Benchmark for AgInP2Se6 (P-31c)

### Lattice constant a
| source | value | notes |
|---|---|---|
| r²SCAN+D3(BJ) | 6.489 Å | calculated |
| HSE06+D3 | 6.5 Å | calculated |
| lab | 6.473 Å | 295 K, powder X-ray diffraction |
| lab | 6.483 Å | powder, X-ray diffraction |

### Volume
| source | value | notes |
|---|---|---|
| rVV10 | 25.24 Å³/atom | calculated |
| r²SCAN | 25.83 Å³/atom | calculated |
| r²SCAN+D3(BJ) | 24.42 Å³/atom | calculated |
| r²SCAN+rVV10 | 24.48 Å³/atom | calculated |
| HSE06+D3 | 25.04 Å³/atom | calculated |
| GGA-PBE | 28.31 Å³/atom | calculated |
| lab | 24.26 Å³/atom | diffraction |

### Lattice constant c
| source | value | notes |
|---|---|---|
| HSE06+D3 | 13.69 Å | calculated |
| r²SCAN+D3(BJ) | 13.39 Å | calculated |
| lab | 13.33 Å | powder, X-ray diffraction |